Calculated properties

w-AlN(101̄0) slab, 13.5 Å thick film / PBEsol / ionization potential: 5.72 eV [lab value: AlN (P63mc): ionisation energy = 9.5 eV (air-exposed epitaxial film, unchanged after sputter and anneal, synchrotron ARUPS)]
SrCa2F6 [I4/mmm], (100) surface, 3.9 Å film / PBEsol / ionization potential: 7.22 eV
trirutile MgTa₂O₆(001) slab, 4.6 Å thick film / PBE / ionization potential: 7.16 eV
GaAl4Sb5 [Imm2], (100) surface, 6.5 Å film / SCAN / ionization potential: 5.05 eV
Pb4SSe3 [P4/mmm], (110) surface, 6.0 Å film / r2SCAN+rVV10 / ionization potential: 4.49 eV
Nb₂O₅(010) slab [Pmmn, orthorhombic], 6.4 Å thick film / PBEsol / ionization potential: 5.85 eV [lab value: Nb2O5 (phase not stated): ionisation energy = 7.79 eV]
BiSbSeTe₂, two-dimensional crystal / r²SCAN / ionization potential: 5.24 eV
ZrS₂, neutral point defect S(Zr) in a sheet, 36-atom supercell / LDA (remark: doubtful) / ionization potential: 6.53 eV
Zn₄S₂SeTe(010) slab [Cm, monoclinic], 4.0 Å thick film / PBE / ionization potential: 5.85 eV
chalcopyrite AgGaSe₂(110) slab, 8.4 Å thick film / LDA / ionization potential: 5.73 eV
In₂Si₂O₇(110) slab [C2/m, monoclinic], 10.4 Å thick film / PBEsol / ionization potential: 7.32 eV
ordered AlP₀.₆As₀.₄(112̄0) slab [R3m, rhombohedral], 4.0 Å thick film / PBE / ionization potential: 5.87 eV
GeBiSbTe4, sheet / LAK / ionization potential: 5.16 eV
Mg₂AsCl(112̄0) slab [R3m, rhombohedral], 4.4 Å thick film / HSE06 / ionization potential: 5.80 eV
GaS [R-3m], sheet, 2 layers / rev-vdW-DF2 / ionization potential: 6.09 eV [lab value: GaS (P63/mmc): ionisation energy = 6.5 eV (ultraviolet photoemission in ultrahigh vacuum)]
GeSi3 [P3m1], (11-20) surface, 7.8 Å film, hydrogen-capped / PBEsol / ionization potential: 4.82 eV